First-principles data

We ran r²SCAN on Sc4CN (space group C2/m) and found that its calculated energy gap is 0.0 eV.

When barium copper sulfur fluoride (BaCuSF) (space group P4/nmm) is calculated with GW (G0W0@r2SCAN), the calculated energy gap is 3.1 eV. In the lab, it shows an optical gap of 3.2 eV (at about 300 K).

We ran r2SCAN with HSE06 band edges on a Ti_La center in La2Ti2SiO9 (space group C2/m) (site 4i at 0.11 0 0.69, in the growth that favours it most) (remark: further charges may be stable) and found that its ΔEf(q = +1) with the Fermi energy at the VBM is -2.35 eV.

When V on Al's site in AlVO4 (space group C2/m) (in the growth that favours it most) is calculated with r2SCAN with HSE06 band edges, the ΔEf(q = +2) with the Fermi energy at the VBM is -4.89 eV, the ΔEf(q = +1) with the Fermi energy at the VBM is -2.51 eV, the ΔEf(q = 0) with the Fermi energy at the VBM is 0.07 eV and the ΔEf(q = -1) with the Fermi energy at the VBM is 3.31 eV.